First-principles data

Crystal  Symmetry  Case  measured  Functional  Remark  Result
HfZr3O8  C2/c  -  -  DFT (PBE)  doubtful: it includes the strain energy of another functional's geometry  E_form -3.4 eV per atom
Hf5C2N3  R-3m  -  -  DFT (PBEsol)  -  mean atomic volume 12 Å³ per atom
Co₄ScSi  P-6m2, #187  +2.4% (0001) biaxial strain, out-of-plane dimension fixed  -  DFT (PBE)  -  magnetic moment per atom 0.7 μB per atom
Li₃NO₄  Pnma, #62  -  -  DFT (PBE)  -  mean atomic volume 9 Å³ per atom
MnGaSe2I  P2/m  -  -  PBE+U  -  magnetic moment per atom 0.0 μB per atom
BiSbTe₃  Cm, #8  -  -  HSE06@PBE  -  computed VBM–CBM gap 0.6 eV
IPZr  -  sheet, +1% in-plane biaxial strain  -  DFT-LDA  -  lowest zone-center optical phonon frequency (negative if imaginary) 92.03 cm^-1
Hf2ZrV  Imm2  +1% biaxial strain in the (001) plane  -  DFT (PBE)  -  density of states within about 0.2 eV of the Fermi energy 1.433 states/eV per atom; average vF 2.369 10⁵ m/s; spin polarisation near the Fermi level -32.00 %; maximum site-projected spin moment 1.645 Bohr magnetons; total energy per atom referenced to zero strain 0.935 meV per atom; average in-plane stress (tensile positive) 0.429 GPa
BGaOSi  P3m1, #156  under 10 GPa  -  DFT (PBEsol)  -  mean atomic volume 12 Å³ per atom
TaW₃  P2/m, #10  keeping the W₃Mo lattice  -  RPBE  -  density of states within about 0.2 eV of the Fermi energy 0.343 states/eV per atom; average vF 7.776 10⁵ m/s
Ge₉Si  I-4m2, #119  under biaxial strain of +1.2% in the (001) plane  -  hybrid DFT (HSE06)  -  computed lowest direct bandgap 0.766 eV
C₂HfTi  P4/mmm, #123  -  -  DFT (PBEsol)  -  density of states within about 0.2 eV of the Fermi energy 0.152 states/eV per atom; average vF 5.282 10⁵ m/s
CoEr₄Mg  F-43m, #216  -  -  DFT (PBE)  -  mean atomic volume 25 Å³ per atom
Co₂FeNi  C2/m, #12  +3% axial strain in the [010] direction  -  PET-OMat-S (machine-learned potential)  -  mean atomic volume 11 Å³ per atom
A15 V3Ge  Pm-3n  -4.5% biaxial strain in the (001) plane  -  PET-OMat-S (machine-learned potential)  -  total energy per atom referenced to zero strain 46.26 meV per atom; average in-plane stress (tensile positive) -14.74 GPa
marcasite-type As₂Ru  -  +0.75% axial strain in the [010] direction  -  DFT (PBEsol)  -  d_max from Ru to its first coordination shell 2.470 Å; mean transverse normal strain -0.139 %
KLaO₆Sn₂  I-42m, #121  -  -  DFT (PBE)  doubtful  direction-averaged hole mass mh (harmonic mean) 1.414 m0
MnZnS2  Cm  -2% biaxial strain in the (010) plane  -  DFT (r2SCAN)  -  maximum site-projected spin moment 4.093 Bohr magnetons
Si2GeO6  C222  +2% biaxial strain in the (010) plane  -  DFT (PBEsol)  -  total energy per atom referenced to zero strain 6.255 meV per atom; average in-plane stress (tensile positive) 3.535 GPa
AgF₄LiNi  P4₁22, #91  -  -  PBE+U  -  E_form -2.2 eV per atom
AgAsSn  P4₂/mmc, #131  -  -  DFT (PBEsol)  -  lowest zone-center optical phonon frequency (negative if imaginary) -52.86 cm^-1
HfSSi  P4/nmm, #129  -  a = 3.52, c = 8 Å (tetragonal PbFCl type)  PBE+D3(BJ)  -  theoretical density 8.121 g/cc; mean distance to the closest neighbouring atom 2.579 Å; a-axis lattice constant 3.502 Å; c 7.958 Å; mean distance between the sulfur site and the 4 closest atoms 2.630 Å
As₃In₄P  Cmm2, #35  under biaxial strain of +3.6% in the (100) plane  -  DFT (PBE)  -  total energy per atom referenced to zero strain 22.10 meV per atom; average in-plane stress (tensile positive) 3.340 GPa
AgCuLa₂Sb₄  P-4m2, #115  -  -  LAK  -  computed VBM–CBM gap 0.0 eV
C₅Si₄Sn  P3m1, #156  -2% axial strain in the [0001] direction  -  MACE-MPA-0 (machine-learned potential)  -  total energy per atom referenced to zero strain 6.439 meV per atom; uniaxial stress (+ tensile, − compressive) -9.045 GPa
Co₄FePt₃  I4/mmm, #139  under biaxial strain of +1% in the (001) plane  -  DFT (PBE)  -  magnetic moment per atom 1.4 μB per atom
Be₃Na₂S₄  P-6m2, #187  -  -  PBE+D3  doubtful: it includes the strain energy of another functional's geometry  E_form -1.0 eV per atom
Ba₂LaO₆Ru  R-3, #148  under 5 GPa  Ba2LaO6Ru (P-1) at ambient pressure: ordered moment = 1.96 μB (powder, for Ru, neutron diffraction)  HSE06@PBE  -  maximum site-projected spin moment 1.997 Bohr magnetons
CoLaO₃  Imma, #74  -  CoLaO3 (phase not stated): saturation moment per atom = 0.12 μB (10 K, tensile-strained epitaxial film on LSAT(110), magnetization curve)  DFT (PBEsol)  -  magnetic moment per atom 0.3 μB per atom
CdSiAs2  I-42d  on the lattice of ZnSiAs2  -  MS2  -  effective mass of electrons 0.31 m0
Br₃I₃K₂Te  R3m, #160  -  -  PET-OMat-S (machine-learned potential)  -  E_form -1.0 eV per atom
BaO₂Pb  R-3m, #166  -  -  PBE+D3(BJ)  -  computed VBM–CBM gap 0.0 eV